First-principles data

We ran MS2 on FeSi-type RuGe and found that its volume is 14.0 Å³ per atom.
We ran rev-vdW-DF2 on Nb2W2S7Se [P3m1, no. 156] and found that its volume is 18.9 Å³ per atom.
We ran r2SCAN meta-GGA on Hf2Ir2Co2InPb [P-4m2, no. 115] and found that its volume is 17.3 Å³ per atom.
When YCrCo6 [P4/mmm, no. 123] is calculated with DFT (PBEsol) (remark: doubtful), the volume is 11.9 Å³ per atom.
We ran r2SCAN meta-GGA on Ag2CeN2 [P-3m1] (-1.2% biaxial strain in the (0001) plane) and found that its volume is 15.0 Å³ per atom.
We ran rev-vdW-DF2 on Ti4PtS10 [C2/m] and found that its volume is 18.8 Å³ per atom.
We ran r2SCAN meta-GGA on La2AgAs2O [C2/m, no. 12] (-0.8% strain applied along the [001] axis) and found that its volume is 22.4 Å³ per atom.
When Sn2GePb5 [Amm2, no. 38] is calculated with DFT (PBEsol), the volume is 37.2 Å³ per atom.
When Y4RuNi3 [I4/mmm] (+0.75% biaxial strain in the (001) plane) is calculated with SevenNet-0 (machine-learned potential), the volume is 19.8 Å³ per atom.
We ran DFT (PBEsol) on B5P2Bi2Sb [R3m] (-1.2% biaxial strain in the (11-20) plane) and found that its volume is 15.8 Å³ per atom.
We ran r2SCAN+D3(BJ) on TiBr2Cl [Amm2] (-0.5% biaxial strain in the (100) plane) and found that its volume is 26.4 Å³ per atom.
We ran PET-OMAD-S (machine-learned potential) on TiPd2 [I4/mmm, no. 139] (under 20 GPa) and found that its volume is 13.6 Å³ per atom.
When RuIr8 [I4/mmm, no. 139] (-3% strain applied along the [100] axis) is calculated with MACE-MPA-0 (machine-learned potential), the volume is 14.1 Å³ per atom.
When Mo6SnGa [P4/mmm, no. 123] is calculated with HSE06 hybrid DFT, the volume is 15.8 Å³ per atom.
When Pt2CuZn [Pmmm] is calculated with WC, the volume is 13.6 Å³ per atom.
We ran PET-OMat-S (machine-learned potential) on Ba3As2Sb [P-62m, no. 189] (biaxially strained by -1.2% in the (10-10) plane) and found that its volume is 39.1 Å³ per atom.
When V4CuNi3 [Fmm2, no. 42] (biaxially strained by -0.75% in the (001) plane) is calculated with PET-OMAD-S (machine-learned potential), the volume is 11.5 Å³ per atom.
We ran PET-OMat-S (machine-learned potential) on monoclinic silver antimony sulfide [C2/c, no. 15] (biaxially strained by -1.2% in the (100) plane) and found that its volume is 24.2 Å³ per atom. In experiments on unstrained AgSbS2 (C2/c), the volume is 23.17 Å³/atom (diffraction).
We ran DFT (PBEsol) on NbMoSiC3 [P3m1] and found that its volume is 12.3 Å³ per atom.
We ran r2SCAN meta-GGA on NaSr2Fe2N3 [Cc] and found that its volume is 16.3 Å³ per atom.
When Ta3Ru4Cu [Pmmm, no. 47] (-1% strain applied along the [001] axis) is calculated with r2SCAN meta-GGA, the volume is 15.0 Å³ per atom.
When ordered Cd0.125Zn0.875O [P3m1, no. 156] is calculated with r2SCAN meta-GGA, the volume is 12.4 Å³ per atom.
We ran r2SCAN meta-GGA on Sr3Ga2S6 [I4/mmm, no. 139] and found that its volume is 24.0 Å³ per atom.
We ran PET-MAD-S 1.6 (machine-learned potential) on Rb2NaLaF6 [I4/m, no. 87] and found that its volume is 18.6 Å³ per atom.